Simulation summary

3R-MoSSe (R3m), -2% uniaxial strain along [11-20] by GFN1-xTB (tight binding) → hole mass (harmonic mean over directions) 1.173 m_e, energy relative to the unstrained cell 3.132 meV/atom, uniaxial stress, positive in tension -2.774 GPa
rock salt germanium monosulfide by PBEsol → longitudinal speed of sound in a polycrystal 5.612 km/s, transverse speed of sound in a polycrystal 3.434 km/s, elastic Debye temperature 422.9 K
Ag5NiSn2 (No. 25) by vdW-DF → energy of formation 0.1 eV/atom
In3B5N8 (No. 156) by r²SCAN+D3(BJ) → density of states within about 0.4 eV of the Fermi level 0.239 states/eV per atom
Hf2Au (No. 139), biaxial ε∥ = +4.5%, (001) plane by revPBE → volume 21 Å³/atom; vs expt.: unstrained Hf2Au (I4/mmm): volume = 20.19 Å³/atom (diffraction)
SiGa (No. 119) by LDA → calculated band gap 0.0 eV
LiNbS3 (R-3), +1.5% uniaxial strain along [1-100] by PBEsol → volume 19 Å³/atom
InGa2AlSb4 (No. 1), ordered, space group P1, 56% unlike pairs by PBEsol → energy relative to the Cm order 0.807 meV/atom
In3Ag5O4 (No. 12) by r2SCAN (remark: doubtful: it relaxed to a cell whose proportions differ from the given one's by over 8%) → energy of formation -0.4 eV/atom
2H-Si0.5Ge0.5, -2.4% [0001] uniaxial strain by GW (G0W0 from PBE) → calculated band gap 0.5 eV; vs expt.: Si0.5Ge0.5 (alloy, amorphous): optical gap = 1.43 eV (film, hydrogenated a-Si,Ge:H, about 50 at.% Ge, magnetron sputtered, Tauc plot)
zinc-blende InP (F-43m), +1.6% uniaxial strain along [001] by GW (G0W0 from PBE) → calculated band gap 1.1 eV; vs expt.: unstrained InP (F-43m): band gap = 1.35 eV (300 K)
SnCdSe2, sheet, +3% uniaxial strain along a shortest lattice vector, other dimensions held by PBEsol (remark: doubtful) → electron affinity 4.3 eV
BiTe (bismuth monotelluride) (No. 194), starting from the NiAs-type structure by LDA → density of states within about 0.2 eV of the Fermi level 0.603 states/eV per atom
CdZnW2O8 (No. 3), +1.2% [100] uniaxial strain by PBEsol (remark: doubtful) → mean electron mass 1.86 m_e
InGaAl2N4 (No. 8), +4.5% [001] uniaxial strain by PET-MAD-S 1.6 (machine-learned potential) → energy relative to the unstrained cell 20.09 meV/atom, uniaxial stress, positive in tension 12.09 GPa
ordered W0.5Mo0.5O3 (No. 123), ordered, space group P4/mmm, 33% unlike pairs by MACE-MPA-0 (machine-learned potential) → energy relative to the Fm-3m order -0.328 meV/atom
wurtzite zinc(II) selenide, (0001) plane strained biaxially by +1.5%, remaining dimensions unchanged by PBEsol → mean electron mass 0.09 m_e; vs expt.: unstrained ZnSe (F-43m): electron mass = 0.14 m_e (298 K)
YMn4Ni3O12 (No. 204) by PBE+U → lattice constant a 7.370 Å
BaPbZrSnO6 (No. 25) by PBEsol → density 7.610 g/cm³, mean distance to the nearest neighbour 2.187 Å, lattice constant a 5.822 Å, lattice constant b 5.848 Å, lattice constant c 4.169 Å, mean distance from the Sn site to its 5 nearest neighbours 2.055 Å
GaBP2 (P-4m2) by rSCAN → energy of formation -0.3 eV/atom
WZrS2Te2 (No. 187) by r2SCAN (remark: doubtful: it includes the strain energy of another functional's geometry) → energy of formation -0.7 eV/atom
Nb2SSeTe2 (No. 156) by LDA (remark: doubtful: it includes the strain energy of another functional's geometry) → energy of formation -0.7 eV/atom
GaSc2Al3N6 (Amm2) by PET-OMAD-S+D3(BJ) (machine-learned potential) → volume 9 Å³/atom
MnCoFe6 (No. 25), at 4 GPa by PBE → density of states within about 0.2 eV of the Fermi level 1.251 states/eV per atom
CoNi2Fe (I-4m2) by LDA → net moment 1.3 μB/atom
demicheleite-(Br) (bismuth sulfide bromide), +2.25% [010] uniaxial strain, lateral dimensions fixed by PBE+D3(BJ) → mean distance to the nearest neighbour 2.765 Å, shortest distance from Bi to its first shell of neighbours 2.622 Å, longest distance from Bi to its first shell of neighbours 3.050 Å
AlBNP (No. 8), -0.5% [001] uniaxial strain by revPBE → density of states within about 0.2 eV of the Fermi level 0.132 states/eV per atom, energy relative to the unstrained cell 0.234 meV/atom, uniaxial stress, positive in tension -1.109 GPa
CsCdClI2 (No. 47) by revTPSS → volume 38 Å³/atom
macedonite (PTO) by r2SCAN → energy of formation -2.6 eV/atom; vs expt.: formation enthalpy = -286.5 kcal/mol (distorted CaTiO3 type, 298 K)
ordered ZnSe0.25S0.75 (No. 215) by PBEsol → static permittivity 9
CdS (cadmium sulphide) (No. 186) by HSE06 → calculated band gap 2.2 eV; vs expt.: CdS (phase not stated): band gap = 2.4 eV (bulk macrocrystals)
SiSe2 (silicon diselenide) (No. 122) by MACE-MPA-0+D3(BJ) (machine-learned potential) → volume 25 Å³/atom; vs expt.: SiSe2 (Ibam): volume = 28.25 Å³/atom (diffraction)